DFT results

compound & space group & case & measured & theory & remark & result \\
\hline
Ag1 Cl6 K2 Lu1 & Fm-3m, #225 & - & - & HSE06 & - & calculated E_gap 5.0 eV \\
lanthanum tantalate & P-4m2, #115 & - & LaTaO4 (Cmc21): volume 13.61 Å³/atom (diffraction) & r²SCAN & - & average volume per atom 13 Å³/atom \\
O6 Ru1 Sn1 Sr2 & I4/m, #87 & - & - & r²SCAN & - & average volume per atom 13 Å³/atom \\
Al1 In1 Mg1 O4 & R3m, #160 & uniaxial strain ε = +2% along [1-100] & - & PBE & - & average lateral strain -0.628 % \\
PdNi6Al & P4/mmm & - & - & revTPSS & doubtful: it includes the strain energy of another functional's geometry & formation enthalpy -0.2 eV per atom \\
chromium disulfide & Fd-3m, #227 & - & - & PBEsol & - & average volume per atom 17 Å³/atom \\
Cs2NaSbCl6 double perovskite & Fm-3m, #225 & - & - & GW (G0W0@PBE) & - & calculated direct band gap 5.077 eV \\
chalcopyrite silver gallium selenide & - & uniaxial strain ε = -0.8% along [100] & unstrained AgGaSe2 (chalcopyrite, I-42d): band gap 1.83 eV (300 K) & PBE0@PBE & - & calculated E_gap 1.9 eV \\
Al4P2AsSb & P-42m & -3.6% uniaxial strain along [110], other dimensions held & - & B3PW91 & - & calculated E_gap 1.4 eV \\
B1 Sn2 Ta1 & P3m1, #156 & - & - & PBEsol & - & calculated E_gap 0.0 eV \\
Sb2 Se1 Te2 & - & nanosheet, biaxial in-plane strain ε = +1% & - & PBE & - & lowest optical phonon frequency at Γ (imaginary shown as negative) 44.93 cm^-1 \\
KLiNb2O6 & R3m & - & - & PBEsol & doubtful & direction-averaged hole mass mh (harmonic mean) 2.069 m0 \\